Simulation summary

With LDA, we obtain for RbNaPb₂I₆ (#123) (remark: without LO-TO splitting) a highest phonon wavenumber at q = 0 (without LO–TO splitting) of 130 cm⁻¹.
With r2SCAN, we obtain for ordered CoGe₀.₄Si₀.₆ (#123) (P = 4 GPa) a net magnetic moment μ of 0.4 μ_B/atom.
With HSE06@PBE, we obtain for Ga₆P₅As (#25) (biaxial ε∥ = +0.8%, (100) plane) a calculated band gap of 1.9 eV.
Calculations on paraelectric LiTaO₃ with SevenNet-l3i5 (machine-learned potential) yield a bulk modulus B of 152 GPa. As measured, LiTaO3 (R3c) has a bulk modulus of 125.9 GPa (single crystal, 298 K, constant E, Reuss value from measured single-crystal elastic constants).
Calculations on NaNbO3 (R3m) with PBE yield an average volume per atom of 13 A^3/atom. As measured, NaNbO3 (Pbcm) has a volume of 11.88 Å³/atom (diffraction).
With PET-OMat-S (machine-learned potential), we obtain for Ca₆BiPbN₂ (#225) a polycrystalline shear modulus in the Voigt-Reuss-Hill approximation of 41.23 GPa, a Hill-averaged Young's modulus of 98.07 GPa, a C11 of 100.3 GPa, a C12 of 28.75 GPa, a C44 of 45.35 GPa and a Poisson's ratio (Hill) of 0.189.
Calculations on stannite Cu₂MnSnS₄ (biaxial ε∥ = +1.5%, (100) plane) with PBE yield a net magnetic moment μ of 0.6 μ_B/atom. As measured, unstrained Cu2MnSnS4 (I-42m) has a saturation moment per atom of 0.5875 μB (in a saturating field, 1.4 K, vibrating-sample magnetometry).
With SevenNet-0 (machine-learned potential), we obtain for Ga₂AlN₃ (#156) (uniaxial strain ε = +1.6% along [0001]) an average volume per atom of 11 A^3/atom.
With PBE, we obtain for a nanosheet of Zr₂TiS₃Se₃ a calculated band gap of 0.4 eV.
Calculations on Mn₃Ni₂AgP₃ (#38) (biaxial ε∥ = +1.6%, (001) plane) with MACE-MPA-0 (machine-learned potential) yield an average volume per atom of 13 A^3/atom.
With r2SCAN, we obtain for Si₂CO₆ (#5) (remark: doubtful: it includes the strain energy of another functional's geometry) an E_form of -2.3 eV atom⁻¹.
Calculations on HfTiCSi (#160) (biaxial ε∥ = +1.5%, (0001) plane) with PBEsol yield a DOS within ~0.2 eV of EF of 0.431 states/eV per atom and a mean Fermi velocity ⟨vF⟩ of 4.598 10⁵ m/s.
With MACE-MPA-0 (machine-learned potential), we obtain for PbSi3C2Ge2 (Amm2) (remark: doubtful: it relaxed to a cell whose proportions differ from the given one's by over 8%) an E_form of 0.4 eV atom⁻¹.
With HSE06@PBE, we obtain for Mg2Zn2SiGeO8 (Imm2) a calculated band gap of 4.5 eV.
Calculations on TiNbCo₆ (#187) (strained +0.75% in shear between [0001] and [11̄00]) with revTPSS yield a calculated band gap of 0.0 eV.
Calculations on TaWMo₂S₈ (#25) with GFN1-xTB (tight binding) yield a bulk modulus B of 58 GPa.